{"compound": "V2Al5", "space_group": "P4/mbm", "method": "DFT (LDA)", "average DOS within approximately ±0.4 eV of the Fermi level [states/eV per atom]": 0.605}
{"compound": "AgCu2In", "space_group": "P3m1", "method": "DFT-PBEsol", "lattice constant a [angstrom]": 2.918, "lattice parameter c [angstrom]": 8.528, "mass per unit volume [g/cm^3]": 9.233, "mean nearest-neighbour distance [angstrom]": 2.590}
{"compound": "NaCl-type ZnTe", "method": "DFT-PBEsol", "bulk modulus [GPa]": 65, "experiment": "ZnTe (F-43m): bulk modulus = 51 GPa"}
{"compound": "CaSrNb2O6", "space_group": "P4/mmm", "method": "DFT-PBEsol", "remark": "doubtful", "average DOS within approximately ±0.2 eV of the Fermi level [states/eV per atom]": 0.242}
{"compound": "Al6N5P", "space_group": "P-6m2", "method": "PBE+D3(BJ)", "effective mass of electrons [m₀]": 0.23}
{"compound": "PbSrHf2O6", "space_group": "P4/mmm", "method": "PBE0@PBE", "calculated direct gap E_g,dir [eV]": 5.356}
{"compound": "PtPdSi", "space_group": "Pm", "system": "under biaxial strain of +1.5% in the (001) plane", "method": "SevenNet-l3i5 (machine-learned potential)", "strain energy [meV/atom]": 3.112, "half-trace of the in-plane stress tensor (compression negative) [GPa]": 2.183}
{"compound": "TeSe3", "space_group": "P4/mmm", "system": "+1.6% [001] uniaxial strain, lateral dimensions fixed", "method": "r²SCAN+D3(BJ)", "remark": "doubtful", "Fermi velocity averaged over the Fermi surface [10⁵ m/s]": 12.39, "strain energy [meV/atom]": 1.741}
{"compound": "Hg2Zn2S3Se", "space_group": "Pm", "method": "DFT (LDA)", "volume [Å³/atom]": 22.3}
{"compound": "NaP2BiSe6", "space_group": "P21", "system": "under biaxial strain of +1% in the (001) plane", "method": "DFT-PBE", "lattice constant a [angstrom]": 7.119, "length of lattice vector b [angstrom]": 7.679, "lattice parameter c [angstrom]": 9.941, "mass per unit volume [g/cm^3]": 4.696, "mean nearest-neighbour distance [angstrom]": 2.362, "min. Bi–1NN distance [angstrom]": 2.876}
{"compound": "NbOS", "space_group": "Cmmm", "method": "AM05", "average DOS within approximately ±0.2 eV of the Fermi level [states/eV per atom]": 0.528}
{"compound": "PbCd2SSe2", "space_group": "P-3m1", "system": "biaxially strained by +3.6% in the (0001) plane, cell otherwise fixed", "method": "PBE0@PBE", "calculated energy band gap [eV]": 1.48}
{"compound": "In2GaAlO6", "space_group": "P-6m2", "system": "biaxially strained by +1% in the (0001) plane, cell otherwise fixed", "method": "DFT-PBE", "remark": "without LO-TO splitting", "highest-frequency Γ mode without LO–TO splitting [cm^-1]": 682}
{"compound": "M'-YTaO4", "space_group": "P2/c", "system": "biaxially strained by +2.4% in the (010) plane, cell otherwise fixed", "method": "DFT-PBEsol", "calculated direct gap E_g,dir [eV]": 4.292, "experiment": "unstrained YTaO4 (C2/c): band gap = 5.0 eV (transmittance)"}
{"compound": "ordered WS1.75Te0.25", "space_group": "P3m1", "system": "+3% [11-20] uniaxial strain, lateral dimensions fixed", "method": "GFN1-xTB (tight binding)", "directionally averaged hole effective mass (harmonic mean) [m₀]": 0.713, "strain energy [meV/atom]": 9.479, "longitudinal stress in uniaxial tension (+) or compression (−) [GPa]": 5.592}
{"compound": "B2NP", "space_group": "R3m", "method": "DFT-PBEsol", "formation energy per atom [eV per atom]": -0.35}
{"compound": "YCu4Al8", "space_group": "I4/mmm", "method": "DFT-PBEsol", "volume [Å³/atom]": 14.9}
{"compound": "Hf3Ni2Si3", "space_group": "Cmcm", "method": "revTPSS", "average DOS within approximately ±0.4 eV of the Fermi level [states/eV per atom]": 0.497}
{"compound": "Cs3BrI2", "space_group": "I4/mmm", "system": "under biaxial strain of -2.25% in the (001) plane", "method": "DFT-PBEsol", "(001) out-of-plane strain [%]": 0.480}
{"compound": "BaCuGaP2", "space_group": "I-4m2", "system": "under uniaxial strain of -0.5% in the [100] direction", "method": "DFT-PBE", "calculated energy band gap [eV]": 0.00}
{"compound": "ordered MoAs0.75P0.25", "space_group": "C2", "system": "under biaxial strain of -0.5% in the (100) plane", "method": "PET-OMat-S (machine-learned potential)", "volume [Å³/atom]": 15.8}
{"compound": "Ni2NBr", "space_group": "P-4m2", "method": "PET-OMAD-S (machine-learned potential)", "wavenumber of the lowest-lying optical phonon at the Brillouin zone centre (negative if imaginary) [cm^-1]": 96.62}
{"compound": "Mg2ZnO3", "space_group": "P-3m1", "system": "under biaxial strain of +1.2% in the (0001) plane", "method": "DFT (LDA)", "lattice constant a [angstrom]": 2.998, "lattice parameter c [angstrom]": 7.174, "mass per unit volume [g/cm^3]": 4.816, "mean nearest-neighbour distance [angstrom]": 2.095, "min. Mg–1NN distance [angstrom]": 2.087, "longest Mg bond length in the first coordination shell [angstrom]": 2.103}
{"compound": "ordered In0.5Al0.5P", "space_group": "R3m", "system": "under uniaxial strain of +1.2% in the [11-20] direction", "method": "r²SCAN+rVV10", "directionally averaged hole effective mass (harmonic mean) [m₀]": 0.292, "strain energy [meV/atom]": 1.109, "longitudinal stress in uniaxial tension (+) or compression (−) [GPa]": 1.286}
{"compound": "TiTaSiGe", "space_group": "Pmmn", "system": "biaxially strained by +2.4% in the (100) plane, cell otherwise fixed", "method": "MACE-MPA-0 (machine-learned potential)", "strain energy [meV/atom]": 18.58, "half-trace of the in-plane stress tensor (compression negative) [GPa]": 7.381}
{"compound": "Sr2RuFeO6", "space_group": "Fm-3m", "method": "DFT-PBEsol", "calculated energy band gap [eV]": 0.00}
{"compound": "BaCaTiNbO6", "space_group": "P4mm", "system": "at p = 15 GPa", "method": "DFT-PBE", "DOS at E_F [states/eV per atom]": 0.193}
{"compound": "ordered TiS0.5Se1.5", "system": "nanosheet", "method": "SevenNet-0 (machine-learned potential)", "formation energy per atom [eV per atom]": -1.18}
{"compound": "Sc2GaAl2N5", "space_group": "R-3m", "method": "DFT-PBEsol", "mass per unit volume [g/cm^3]": 4.859, "mean nearest-neighbour distance [angstrom]": 2.115, "lattice constant a [angstrom]": 3.018, "lattice parameter c [angstrom]": 36.87, "average Ga-site bond length (6 nearest neighbors) [angstrom]": 2.135}
{"compound": "Ta6CN2", "space_group": "P312", "method": "AM05", "average DOS within approximately ±0.4 eV of the Fermi level [states/eV per atom]": 0.309}
{"compound": "ordered ZnSe0.4Te0.6", "space_group": "R3m", "system": "under biaxial strain of -2% in the (10-10) plane", "method": "Stillinger-Weber (force field)", "volume [Å³/atom]": 25.5}
{"compound": "β-NaFeO2-type MgSiN2", "system": "under biaxial strain of -1% in the (010) plane", "method": "DFT (r2SCAN)", "effective mass of electrons [m₀]": 0.37}